Computed values

PBE+U run on MnCs2O3 (Cmce) finished: unit cell dimension a = 6.148 Å, b lattice parameter = 12.74 Å, c-axis lattice parameter = 14.15 Å
PBE+U run on Co2SrB2O6 (I-42m) finished: unit cell dimension a = 9.149 Å, c-axis lattice parameter = 6.909 Å
DFT-PBEsol run on InGaAlN3 (P3m1), +1.2% uniaxial strain along [0001] finished: unit cell dimension a = 3.258 Å, c-axis lattice parameter = 16.26 Å, ρ_calc = 5.632 g/cm³, average nearest-neighbour interatomic distance = 1.971 Å, distance from nitrogen to the closest atom in its first coordination shell = 1.879 Å, longest center-to-vertex distance in the N coordination polyhedron = 2.188 Å
DFT-PBE run on antiperovskite Co3SnC (Pm-3m) finished: unit cell dimension a = 3.841 Å, ρ_calc = 9.013 g/cm³, average nearest-neighbour interatomic distance = 2.079 Å [experiment: a = 3.812 Å (298 K, powder X-ray diffraction)]
DFT-PBE run on V12Co8In3C6 (Fm-3m) finished: unit cell dimension a = 10.90 Å
DFT-PBE run on BiSnMn (Fmmm) finished: unit cell dimension a = 5.619 Å, b lattice parameter = 9.804 Å, c-axis lattice parameter = 9.877 Å, ρ_calc = 9.342 g/cm³, average nearest-neighbour interatomic distance = 2.907 Å, distance from manganese to the closest atom in its first coordination shell = 2.809 Å
DFT-PBEsol run on Zn5MgO6 (P3m1), ε_[1-100] = -1.5%, uniaxial finished: unit cell dimension a = 3.216 Å, c-axis lattice parameter = 15.65 Å, ρ_calc = 5.240 g/cm³, average nearest-neighbour interatomic distance = 1.970 Å, distance from magnesium to the closest atom in its first coordination shell = 1.956 Å, longest center-to-vertex distance in the Mg coordination polyhedron = 1.980 Å
DFT-PBEsol run on GaInSc2O6 (Cm), ε_biax = -1.2% in the (001) plane finished: unit cell dimension a = 11.24 Å, b lattice parameter = 3.113 Å, c-axis lattice parameter = 6.880 Å, ρ_calc = 5.267 g/cm³, average nearest-neighbour interatomic distance = 1.993 Å, distance from gallium to the closest atom in its first coordination shell = 1.874 Å
DFT-PBE run on Al2W3Ti3C4 (P-3m1) finished: unit cell dimension a = 3.027 Å, c-axis lattice parameter = 18.74 Å, ρ_calc = 8.903 g/cm³, average nearest-neighbour interatomic distance = 2.231 Å
DFT-PBEsol run on Ru2IrNi (P2/m), at 20 GPa finished: unit cell dimension a = 4.433 Å, b lattice parameter = 2.608 Å, c-axis lattice parameter = 4.480 Å, ρ_calc = 15.36 g/cm³, average nearest-neighbour interatomic distance = 2.572 Å, distance from nickel to the closest atom in its first coordination shell = 2.572 Å
DFT-PBEsol run on GaIn2As2Sb (P3m1) finished: unit cell dimension a = 4.308 Å, c-axis lattice parameter = 10.62 Å, ρ_calc = 5.556 g/cm³, average nearest-neighbour interatomic distance = 2.585 Å
DFT-PBE run on CuP2 (P21/c), ε_biax = +0.5% in the (010) plane finished: unit cell dimension a = 5.833 Å, b lattice parameter = 4.806 Å, c-axis lattice parameter = 7.580 Å, ρ_calc = 4.247 g/cm³, average nearest-neighbour interatomic distance = 2.232 Å, distance from copper to the closest atom in its first coordination shell = 2.268 Å [experiment: CuP2 (P21/c): a = 5.8, b = 4.806, c = 7.526 Å (X-ray diffraction, on the paper's own axes); unstrained CuP2 (P21/c): density = 4.2 g/cm³]
DFT-PBEsol run on AlCoO3 (R-3), 9 GPa finished: unit cell dimension a = 4.738 Å, c-axis lattice parameter = 12.69 Å, ρ_calc = 5.407 g/cm³, average nearest-neighbour interatomic distance = 1.843 Å, distance from cobalt to the closest atom in its first coordination shell = 1.885 Å, longest center-to-vertex distance in the Co coordination polyhedron = 1.885 Å
DFT-PBE run on alpha-Si3N4, ε_biax = +0.5% in the (0001) plane finished: unit cell dimension a = 7.850 Å, c-axis lattice parameter = 5.646 Å, ρ_calc = 3.092 g/cm³, average nearest-neighbour interatomic distance = 1.743 Å, distance from nitrogen to the closest atom in its first coordination shell = 1.736 Å, longest center-to-vertex distance in the N coordination polyhedron = 1.764 Å [experiment: unstrained Si3N4 (α, P31c): density = 3.19 g/cm³; unstrained Si3N4 (α, hexagonal, P31c): a = 7.8 Å]
DFT-PBE run on BiSbGa2Te6, two-dimensional (2D) nanosheet finished: unit cell dimension a = 4.321 Å, b lattice parameter = 6.978 Å, average nearest-neighbour interatomic distance = 2.710 Å, thickness t measured between outermost atomic centres = 8.805 Å, distance from bismuth to the closest atom in its first coordination shell = 2.980 Å, longest center-to-vertex distance in the Bi coordination polyhedron = 3.413 Å
DFT (LDA) run on Zn2MgS3 (Cc) finished: unit cell dimension a = 6.611 Å, b lattice parameter = 11.49 Å, c-axis lattice parameter = 6.599 Å, ρ_calc = 3.528 g/cm³, average nearest-neighbour interatomic distance = 2.317 Å, β (conventional cell) = 109.3 degrees
DFT-PBEsol run on HfY2GeO7 (Cm) finished: unit cell dimension a = 6.871 Å, b lattice parameter = 9.252 Å, c-axis lattice parameter = 5.287 Å, ρ_calc = 5.448 g/cm³, average nearest-neighbour interatomic distance = 1.918 Å, β (conventional cell) = 101.2 degrees
DFT (r2SCAN) run on 51R-SiC finished: unit cell dimension a = 3.078 Å, c-axis lattice parameter = 128.4 Å, ρ_calc = 3.225 g/cm³, average nearest-neighbour interatomic distance = 1.884 Å, smallest separation between any silicon atom and another atom = 1.883 Å [experiment: a = 3.079, c = 128.43 Å (51R), density = 3.218 g/cm³ (51R, 300 K)]
DFT-PBEsol run on AlGaIn2O6 (R3), ε_[1-100] = -2.25%, uniaxial finished: unit cell dimension a = 5.133 Å, c-axis lattice parameter = 13.68 Å, ρ_calc = 6.639 g/cm³, average nearest-neighbour interatomic distance = 1.948 Å, distance from gallium to the closest atom in its first coordination shell = 1.929 Å, longest center-to-vertex distance in the Ga coordination polyhedron = 2.116 Å
DFT-PBEsol run on HfPt6Si6 (P6/mmm), at 5 GPa finished: unit cell dimension a = 5.404 Å, c-axis lattice parameter = 7.686 Å, ρ_calc = 12.96 g/cm³, average nearest-neighbour interatomic distance = 2.475 Å, distance from hafnium to the closest atom in its first coordination shell = 2.642 Å, longest center-to-vertex distance in the Hf coordination polyhedron = 2.642 Å
rev-vdW-DF2 run on MoWSeSTe2 (P3m1), ε_biax = +1.5% in the (0001) plane finished: unit cell dimension a = 3.433 Å, c-axis lattice parameter = 26.46 Å, ρ_calc = 7.945 g/cm³, average nearest-neighbour interatomic distance = 2.583 Å, distance from molybdenum to the closest atom in its first coordination shell = 2.456 Å, longest center-to-vertex distance in the Mo coordination polyhedron = 2.734 Å
DFT-PBE run on Cd2SeTe (P3m1) finished: unit cell dimension a = 4.532 Å, c-axis lattice parameter = 7.418 Å, ρ_calc = 5.429 g/cm³, average nearest-neighbour interatomic distance = 2.734 Å
DFT-PBEsol run on Fe2O3 (R-3c), ε_biax = -4.5% in the (0001) plane finished: unit cell dimension a = 4.500 Å, c-axis lattice parameter = 13.96 Å, ρ_calc = 6.501 g/cm³, average nearest-neighbour interatomic distance = 1.844 Å, distance from iron to the closest atom in its first coordination shell = 1.844 Å, longest center-to-vertex distance in the Fe coordination polyhedron = 1.934 Å [experiment: unstrained Fe2O3 (α (hematite), R-3c): density = 5.26 g/cm³]
DFT-PBE run on NbTaZrN3 (Imm2), ε_[100] = +1%, uniaxial finished: unit cell dimension a = 3.174 Å, b lattice parameter = 4.470 Å, c-axis lattice parameter = 9.531 Å, ρ_calc = 9.997 g/cm³, average nearest-neighbour interatomic distance = 2.215 Å, distance from niobium to the closest atom in its first coordination shell = 2.235 Å